Calculated properties

With HSE06, we obtain for the (100) orthorhombic Cd₂Zn₃S₂Se₃ surface (Imm2, orthorhombic) (8.0 Å thick film) a calculated E_g^dir of 2.568 eV.
Calculations on the (0001) trigonal Cs₂ThI₆ surface (P3̄m1, trigonal) (6.8 Å thick film) with r2SCAN+D4 yield a calculated E_g^dir of 3.629 eV.
With HSE06, we obtain for the (010) orthorhombic Cs₂PdSb₂ surface (Cmcm, orthorhombic) (7.5 Å thick film) a calculated E_g^dir of 1.703 eV.
With HISS, we obtain for trigonal MgPbSnS₃ (P3m1, trigonal) a calculated E_g^dir of 1.078 eV.
With HSE06, we obtain for the (100) surface of Hg3ZnTe4 (I-42m) (12.8 Å film) a calculated E_g^dir of 1.639 eV.
With HSE06+D3, we obtain for rhombohedral Te₂As₂Se (R3̄m, rhombohedral) a calculated E_g^dir of 0.855 eV.
With HISS+SOC, we obtain for the (112̄0) trigonal Ga₂Al₂P₃As surface (P3m1, trigonal) (9.7 Å thick film) a calculated E_g^dir of 2.713 eV.
With HSE06, we obtain for the (001) baryte-type CsMnO₄ surface (4.0 Å thick film) a calculated E_g^dir of 3.758 eV.
Calculations on a sheet of AsO2 (Pnma) (1 layer) with PBEsol+D3(BJ) yield a calculated E_g^dir of 3.674 eV.
With HSE06, we obtain for hexagonal Ba₃AlN₃ (P6₃/m, hexagonal) a calculated E_g^dir of 1.230 eV.
With r2SCAN+rVV10, we obtain for the (11-20) surface of MgZn3Te4 (P3m1) (6.5 Å film) a calculated E_g^dir of 2.593 eV. When bulk MgZn3Te4 (alloy, F-43m) is measured, the band gap is 2.4 eV (UV-vis-NIR transmittance).
With HSE06, we obtain for the (100) surface of K2MgGeS4 (I-42m) (11.4 Å film) a calculated E_g^dir of 4.082 eV.